trigonal Li₂TiF₆ (lithium hexafluorotitanate) (space group No. 162) | PBEsol (remark: doubtful: two programs disagree under PBEsol) | mean lattice thermal conductivity at 300 K 3.317 W/(m K) | lattice thermal conductivity across the c axis at 300 K 2.783 W/(m K) | lattice thermal conductivity along the c axis at 300 K 4.385 W/(m K) | mean lattice thermal conductivity at 300 K with a single isotope of each element 3.328 W/(m K)
trigonal ScAlN₂ (space group No. 156), -1.5% uniaxial deformation along [112̄0] | PET-MAD-S 1.6 (machine-learned potential) | mean lattice thermal conductivity at 300 K 65.80 W/(m K) | lattice thermal conductivity across the c axis at 300 K 72.39 W/(m K) | lattice thermal conductivity along the c axis at 300 K 52.63 W/(m K) | mean lattice thermal conductivity at 300 K with a single isotope of each element 65.83 W/(m K)
GeSi2 (space group I41/amd) | PET-OMat-S (machine-learned potential) | mean lattice thermal conductivity at 300 K 62.86 W/(m K) | lattice thermal conductivity across the c axis at 300 K 73.86 W/(m K) | lattice thermal conductivity along the c axis at 300 K 40.86 W/(m K) | mean lattice thermal conductivity at 300 K with a single isotope of each element 72.52 W/(m K)
tetragonal MgSe (magnesium selenide) (space group No. 136) | PET-MAD-S 1.6+D3(BJ) (machine-learned potential) | mean lattice thermal conductivity at 300 K 8.472 W/(m K) | lattice thermal conductivity across the c axis at 300 K 7.704 W/(m K) | lattice thermal conductivity along the c axis at 300 K 10.01 W/(m K) | mean lattice thermal conductivity at 300 K with a single isotope of each element 8.809 W/(m K)
hexagonal LiSrAs (space group No. 187) | PET-OMat-S (machine-learned potential) (remark: doubtful) | mean lattice thermal conductivity at 300 K 3.105 W/(m K) | lattice thermal conductivity across the c axis at 300 K 3.104 W/(m K) | lattice thermal conductivity along the c axis at 300 K 3.106 W/(m K) | mean lattice thermal conductivity at 300 K with a single isotope of each element 3.119 W/(m K)
tetragonal GaAl₂As₃ (space group No. 119), external pressure of 2 GPa | PET-MAD-S 1.6+D3(BJ) (machine-learned potential) | mean lattice thermal conductivity at 300 K 44.49 W/(m K) | lattice thermal conductivity across the c axis at 300 K 47.92 W/(m K) | mean lattice thermal conductivity at 300 K with a single isotope of each element 44.96 W/(m K)
chalcostibite copper antimony disulfide (space group No. 62), -1.5% uniaxial deformation along [100] | PET-MAD-S 1.6 (machine-learned potential) | mean lattice thermal conductivity at 300 K 2.574 W/(m K) | mean lattice thermal conductivity at 300 K with a single isotope of each element 2.581 W/(m K); vs experiment: unstrained CuSbS2 (Pnma): thermal conductivity 1.5 W/(m K) (300 K)
tetragonal CaHgF₄ (space group No. 129), 2/2 SL | r2SCAN | mean lattice thermal conductivity at 300 K 2.768 W/(m K) | lattice thermal conductivity across the c axis at 300 K 3.125 W/(m K) | lattice thermal conductivity along the c axis at 300 K 2.053 W/(m K) | mean lattice thermal conductivity at 300 K with a single isotope of each element 2.771 W/(m K)
AgCuAl2O4 (space group P-6m2), -1% biaxial strain in the (0001) plane | PET-OMAD-S (machine-learned potential) | mean lattice thermal conductivity at 300 K 37.65 W/(m K) | lattice thermal conductivity across the c axis at 300 K 44.77 W/(m K) | lattice thermal conductivity along the c axis at 300 K 23.42 W/(m K) | mean lattice thermal conductivity at 300 K with a single isotope of each element 38.03 W/(m K)
tetragonal lanthanum vanadate (space group No. 141) | r2SCAN | mean lattice thermal conductivity at 300 K 8.036 W/(m K) | lattice thermal conductivity across the c axis at 300 K 7.162 W/(m K) | lattice thermal conductivity along the c axis at 300 K 9.785 W/(m K) | mean lattice thermal conductivity at 300 K with a single isotope of each element 8.043 W/(m K)
zinc-blende cadmium selenide, under biaxial strain of +2% in the (110) plane | PET-MAD-S 1.6 (machine-learned potential) | mean lattice thermal conductivity at 300 K 9.377 W/(m K) | mean lattice thermal conductivity at 300 K with a single isotope of each element 9.628 W/(m K); vs experiment: unstrained CdSe (P63mc): thermal conductivity 0.063 W/(cm K) (300 K)
GaSb (gallium antimonide) | r2SCAN | mean lattice thermal conductivity at 300 K 37.88 W/(m K) | mean lattice thermal conductivity at 300 K with a single isotope of each element 38.87 W/(m K); vs experiment: thermal conductivity 33 W/(m K) (zincblende, 298 K)
monoclinic KSbS₂ (space group No. 15) | PET-MAD-S 1.6 (machine-learned potential) | mean lattice thermal conductivity at 300 K 1.195 W/(m K) | mean lattice thermal conductivity at 300 K with a single isotope of each element 1.198 W/(m K); vs experiment: thermal conductivity 1.58 W/(m K) (300 K)
cubic cadmium(II) fluoride | PET-OMAD-S (machine-learned potential) | mean lattice thermal conductivity at 300 K 3.474 W/(m K) | mean lattice thermal conductivity at 300 K with a single isotope of each element 3.481 W/(m K); vs experiment: thermal conductivity 4.3 W/(m K) (300 K)
Ge5Si (space group P-3m1) | PET-OMAD-S (machine-learned potential) | mean lattice thermal conductivity at 300 K 28.11 W/(m K) | lattice thermal conductivity across the c axis at 300 K 31.36 W/(m K) | lattice thermal conductivity along the c axis at 300 K 21.61 W/(m K) | mean lattice thermal conductivity at 300 K with a single isotope of each element 31.33 W/(m K)
tetragonal Mg₃ZnO₄ (space group No. 129), under biaxial strain of -2.25% in the (001) plane | r2SCAN | mean lattice thermal conductivity at 300 K 24.30 W/(m K) | lattice thermal conductivity across the c axis at 300 K 28.79 W/(m K) | lattice thermal conductivity along the c axis at 300 K 15.33 W/(m K) | mean lattice thermal conductivity at 300 K with a single isotope of each element 25.64 W/(m K)
Mg5ZnO6 (space group P-4m2), at 6 GPa | PET-OMAD-S (machine-learned potential) | mean lattice thermal conductivity at 300 K 22.58 W/(m K) | lattice thermal conductivity across the c axis at 300 K 21.07 W/(m K) | lattice thermal conductivity along the c axis at 300 K 25.60 W/(m K) | mean lattice thermal conductivity at 300 K with a single isotope of each element 23.69 W/(m K)
tetragonal Cd₆SeTe₅ (space group No. 115) | PET-OMat-S (machine-learned potential) (remark: doubtful) | mean lattice thermal conductivity at 300 K 4.222 W/(m K) | lattice thermal conductivity across the c axis at 300 K 4.241 W/(m K) | lattice thermal conductivity along the c axis at 300 K 4.183 W/(m K) | mean lattice thermal conductivity at 300 K with a single isotope of each element 4.278 W/(m K)
trigonal ScInGa₂N₄ (space group No. 156), external pressure of 3 GPa | PET-OMat-S (machine-learned potential) | mean lattice thermal conductivity at 300 K 47.10 W/(m K) | lattice thermal conductivity across the c axis at 300 K 58.16 W/(m K) | lattice thermal conductivity along the c axis at 300 K 24.96 W/(m K) | mean lattice thermal conductivity at 300 K with a single isotope of each element 49.01 W/(m K)
trigonal Mg₂SeS (space group No. 156), 4/4 SL | r2SCAN | mean lattice thermal conductivity at 300 K 14.09 W/(m K) | lattice thermal conductivity across the c axis at 300 K 17.87 W/(m K) | lattice thermal conductivity along the c axis at 300 K 6.522 W/(m K) | mean lattice thermal conductivity at 300 K with a single isotope of each element 15.07 W/(m K)
B1 magnesium telluride | PET-OMAD-S+D3(BJ) (machine-learned potential) | mean lattice thermal conductivity at 300 K 7.461 W/(m K) | mean lattice thermal conductivity at 300 K with a single isotope of each element 7.709 W/(m K)
BeTe (space group F-43m), +0.5% uniaxial strain along [001] | PET-MAD-S 1.6 (machine-learned potential) | mean lattice thermal conductivity at 300 K 74.63 W/(m K) | lattice thermal conductivity across the c axis at 300 K 74.14 W/(m K) | lattice thermal conductivity along the c axis at 300 K 75.60 W/(m K) | mean lattice thermal conductivity at 300 K with a single isotope of each element 124.3 W/(m K)
trigonal HfSeS (space group No. 156), 1/1 SL | r2SCAN+D3(BJ) | mean lattice thermal conductivity at 300 K 11.57 W/(m K) | lattice thermal conductivity across the c axis at 300 K 15.99 W/(m K) | mean lattice thermal conductivity at 300 K with a single isotope of each element 11.68 W/(m K)
orthorhombic Ga₂BN₂P (space group No. 44) | PET-MAD-S 1.6 (machine-learned potential) | mean lattice thermal conductivity at 300 K 77.83 W/(m K) | mean lattice thermal conductivity at 300 K with a single isotope of each element 84.00 W/(m K)